Al6As2N3Sb (No. 8) / r²SCAN / E_f -0.7 eV/atom
Pt3S3Se2Te (No. 156) / rev-vdW-DF2 / E_f -0.4 eV/atom
NiPdSi4Ta2 (No. 6) / LAK / reflectance R at λ = 589 nm 50.12 % / index of refraction n for 589 nm light 3.582 / extinction coefficient κ (λ = 589 nm) 2.781 / index of refraction n for 193 nm light 2.180 / extinction coefficient κ (λ = 193 nm) 2.586
F6FeGaIn (No. 5) / r²SCAN / maximum spin magnetic moment on a single atom 3.592 μB
CrAs3Se6S2 (C2/m) / r2SCAN+rVV10 / density ρ 5.122 g/cc / mean nearest-neighbour (NN) spacing 2.477 Å / lattice parameter along the a axis 12.27 Å / b lattice parameter 7.159 Å / c-axis lattice parameter 7.313 Å / interaxial angle β in the conventional cell 124.7 deg
SnTa (No. 216) / LAK / DOS within ~0.2 eV of EF 1.014 states/eV per atom / average electron speed at the Fermi level 3.047 10⁵ m/s
CsNa2TaSe3O (Cm), at 2 GPa / mTASK (remark: doubtful) / effective mass of electrons 2.37 m0
HfPt2Se8V (No. 10), spins alternating (100) planes / r2SCAN+D3(BJ) / magnetization M 0.0 μ_B/atom
AsC2OZr4 (No. 166) / GGA-PBEsol / DOS within ~0.2 eV of EF 0.407 states/eV per atom
V2TiReS8 (Pm) / DFT-LDA / DOS within ~0.4 eV of EF 0.521 states/eV per atom
montroydite (HgO), +1.5% uniaxial strain along [100] / rev-vdW-DF2 / minimum optical phonon frequency ω_min at the Γ point (imaginary modes negative) 37.43 1/cm
In2Ni3 (No. 70) / GGA-PBEsol / DOS within ~0.2 eV of EF 0.652 states/eV per atom
TiCoAgAl (I-4m2) / r²SCAN / lattice parameter along the a axis 3.922 Å / c-axis lattice parameter 7.447 Å / density ρ 7.006 g/cc / mean nearest-neighbour (NN) spacing 2.704 Å
C4H6N4O3S2 (No. 2), -1.5% biaxial strain in the (100) plane / r2SCAN+D3(BJ) (remark: doubtful) / effective mass of electrons 3.36 m0
rock-salt GaN (Fm-3m), -0.75% biaxial strain in the (110) plane / HSE / density ρ 7.545 g/cc / mean nearest-neighbour (NN) spacing 2.089 Å / shortest Ga–neighbor distance in the first coordination shell 2.089 Å / longest Ga bond length in the first coordination shell 2.100 Å / lattice strain Δd/d0 of the (110) planes 0.349 % [experiment: unstrained GaN (P63mc): density 6.095 g/cm³]
BiBr6CdK (No. 149) / DFT-LDA (remark: doubtful) / hole eff. mass (directional harmonic avg.) 2.451 m0
BiHf2SbTi2 (No. 107) / r²SCAN / lattice parameter along the a axis 3.987 Å / c-axis lattice parameter 15.62 Å / density ρ 10.48 g/cc / mean nearest-neighbour (NN) spacing 2.862 Å
CoLi3Pt12 (No. 123) / GGA-PBEsol / DOS within ~0.4 eV of EF 0.781 states/eV per atom / near-EF spin polarization -19.08 % / maximum spin magnetic moment on a single atom 1.947 μB
ordered Si0.5Ge0.5 (No. 115), +1.5% biaxial strain in the (100) plane / r2SCAN-L / median optical transition energy 3.668 eV / strain-induced change in total energy 5.722 meV atom⁻¹ / half-trace of the in-plane stress tensor (compression negative) 2.919 GPa
O6ScSn2Ta (No. 225) / vdW-DF-C09 / theoretical lowest direct bandgap 1.834 eV
TaRu5Si4 (P4/mmm) / HSE / DOS within ~0.2 eV of EF 0.296 states/eV per atom
vacancy-ordered double perovskite Br6Rb2Se (No. 225), +2.4% uniaxial strain along [111], other dimensions held / GGA-PBEsol / strain-induced change in total energy 1.214 meV atom⁻¹ / uniaxial stress σ (positive in tension) 0.535 GPa
Zr4SnC2Se (P-6m2), -1.5% biaxial strain in the (0001) plane / DFT-LDA / DOS within ~0.2 eV of EF 0.343 states/eV per atom
AgInLiTaTe4 (No. 16) / HSE (remark: doubtful: it includes the strain energy of another functional's geometry) / E_f -0.3 eV/atom
Rb2Cu2STe (Amm2) / DFT-LDA / E_f -0.6 eV/atom
O6PtSnSr2 (No. 225) / sX-LDA / theoretical band-gap energy 1.4 eV
Ga2SSb2Se5 (No. 164) / HSE12s / DOS within ~0.2 eV of EF 0.101 states/eV per atom
Al3As5B2 (No. 119) / r²SCAN / theoretical band-gap energy 0.8 eV
Cu2P4SiSn (No. 5) / GGA-PBEsol / volume per atom 19 A^3/atom
CdO (No. 225), -1% biaxial strain in the (001) plane / rev-vdW-DF2 / volume per atom 13 A^3/atom [experiment: unstrained CdO (Fm-3m): volume 12.94 Å³/atom (diffraction)]
P2ScZr (No. 166) / r²SCAN / DOS within ~0.2 eV of EF 0.374 states/eV per atom / average electron speed at the Fermi level 6.398 10⁵ m/s
rock-salt NSc, +1% biaxial strain in the (001) plane, other dimensions held / GGA-PBEsol / DOS within ~0.2 eV of EF 0.029 states/eV per atom / strain-induced change in total energy 3.353 meV atom⁻¹ / half-trace of the in-plane stress tensor (compression negative) 4.991 GPa